Formula; Space group; System; Functional; Remark; Result; experimental value
LuGeTe; P4/nmm; -; PET-MAD-S 1.6 (machine-learned potential); -; compression modulus 58 GPa; -
AuBiS2 (gold bismuth sulfide); R-3m; -1.5% biaxial strain parallel to (0001); HSE06; -; lowest optical-branch frequency at the BZ center (negative for an imaginary mode) 38.76 cm⁻¹; -
In4N3Sb; Pm; -; r2SCAN; -; "unit-cell parameter a 6.233 Å; cell parameter along the b axis 3.688 Å; unit cell dimension c 6.756 Å; ρ_calc 6.664 g/cm³; average nearest-neighbor distance 2.250 Å; conventional-cell β 91.23 degrees"; -
intermetallic Nb5Ni; Cmmm; at a pressure of 15 GPa; PBEsol; without LO-TO splitting; highest phonon wavenumber at q = 0 (without LO–TO splitting) 285 cm⁻¹; -
Cu2AuAgSr2Si4; C222; -; MACE-MPA-0 (machine-learned potential); -; ΔE_f -0.4 eV per atom; -
Al2VAsO8; F-43m; -; MACE-MPA-0 (machine-learned potential); -; volume per atom 11 Å3/atom; -
ordered ZrSi1.75Ge0.25; Cm; -; r2SCAN+SOC; -; ΔE_f -0.7 eV per atom; -
Mg2Cd3SSe4; Imm2; -; PBEsol; -; CBM effective mass 0.13 m_e; -
Al4InP2N3; R3m; -; PBEsol; -; "second-order elastic constant C44 42.77 GPa; Poisson's ratio (Hill) 0.311; calculated Vickers hardness (empirical relation) 7.803 GPa; polycrystalline longitudinal sound velocity 7.221 km/s; isotropic aggregate V_S 3.780 km/s; Θ_D (elastic) 510.4 K"; -
intermetallic Hf2Nb2Al3; P6/mmm; -; r2SCAN; -; "e-ph resistivity at room temperature (I ∥ ab) 63.23 micro-ohm cm; c-axis ρ_e-ph at room temperature 36.84 micro-ohm cm; EPC constant λ 0.649; electron mean free path λ (300 K) 3.190 nm"; -
intermetallic MgZrIrCu; F-43m; -; WC; -; "mean density of states in a window of roughly ±0.2 eV centred on E_F 0.666 states/eV per atom; average electron speed at the Fermi level 4.128 10⁵ m/s"; -
ReFePd; P3m1; -; WC; "not the ground state; doubtful"; volume per atom 13 Å3/atom; -
HgSbAs; P3m1; -; r2SCAN; -; "mean density of states in a window of roughly ±0.2 eV centred on E_F 0.258 states/eV per atom; average electron speed at the Fermi level 8.004 10⁵ m/s"; -
In3Al2GaP5Bi; Cm; -; PET-OMAD-S+D3(BJ) (machine-learned potential); -; "isotropic aggregate V_S 2.373 km/s; Θ_D (elastic) 275.5 K"; -
TiVAl6; P4/mmm; -; LDA; -; ΔE_f -0.4 eV per atom; -
Mg4IrCuGe2 (magnesium iridium copper germanide); P-6m2; -; LDA; -; mean density of states in a window of roughly ±0.2 eV centred on E_F 0.264 states/eV per atom; -
InGaAlP3 (indium gallium aluminum phosphide); Pmm2; -; TASK; -; directionally averaged hole effective mass (harmonic mean) 0.332 m_e; -
15R-ZnS; -; ε_[11-20] = +2.4%, uniaxial; PBEsol; -; "lowest optical-branch frequency at the BZ center (negative for an imaginary mode) 47.47 cm⁻¹; mean electronic dielectric constant ε_∞ 6.046; directionally averaged long-wavelength refractive index 2.459"; "unstrained ZnS (phase not stated): electronic permittivity = 5.13 (square of refractive index); unstrained ZnS (zincblende, F-43m): refractive index = 2.25 (at 10600 nm)"
ordered Cd0.5Zn0.5Te; P-4m2; -; HSE06; -; ΔE_f -0.6 eV per atom; -
Sn3S2Se2Te2; P3m1; -; TM; -; calculated electronic band gap 0.0 eV; -
Ge4RuP4; P1; -; TPSS; -; directionally averaged hole effective mass (harmonic mean) 1.159 m_e; -
ordered BaZr0.5Ti0.5O3; Fm-3m; ε_[111] = -1.5%, uniaxial; HSE06; -; calculated electronic band gap 3.8 eV; unstrained BaZr0.5Ti0.5O3 (alloy, Pm-3m): band gap = 3.3 eV (diffuse reflectance)
SrScSb (strontium scandium antimonide); I4/mmm; -; HSE06; -; "second-order elastic constant C33 90.36 GPa; second-order elastic constant C44 24.58 GPa; Poisson's ratio (Hill) 0.252; polycrystalline longitudinal sound velocity 4.246 km/s; isotropic aggregate V_S 2.444 km/s; Θ_D (elastic) 259.3 K"; -
ordered Mg0.2Cd0.6Hg0.2O; P1; -; MACE-MPA-0 (machine-learned potential); -; Θ_D (elastic) 236.6 K; -
MgBeO2; Cm; -; PBEsol; -; ΔE_f -2.6 eV per atom; -
In3Al2N4As; R3m; -3% biaxial strain in the (10-10) plane, other dimensions held; r2SCAN; -; lowest optical-branch frequency at the BZ center (negative for an imaginary mode) 38.37 cm⁻¹; -
YZn5; F-43m; -; MACE-MPA-0 (machine-learned potential); -; volume per atom 18 Å3/atom; YZn5 (P6/mmm): volume = 17.00 Å³/atom (diffraction)
ordered BCl0.5Br2.5; Pm; at a pressure of 4 GPa; PET-MAD-S 1.6+D3(BJ) (machine-learned potential); without LO-TO splitting; highest phonon wavenumber at q = 0 (without LO–TO splitting) 890 cm⁻¹; -
intermetallic Sc3RuPt2; C2/m; -; BLYP; doubtful: the cells may differ in a second way, such as a distortion that only some of them made, so their differences needn't come from the stated change; mean density of states in a window of roughly ±0.4 eV centred on E_F 0.548 states/eV per atom; -
CsMg3ZnPAs2; Pmm2; -; SCAN0; -; calculated E_g (direct) 2.663 eV; -
LaSnO (lanthanum tin oxide); P4/nmm; -; LDA; -; volume per atom 22 Å3/atom; -
ordered In0.5Al0.5P0.75As0.25; Cmm2; -; LDA; -; maximum zone-centre vibrational frequency of the computational cell 413.6 cm⁻¹; -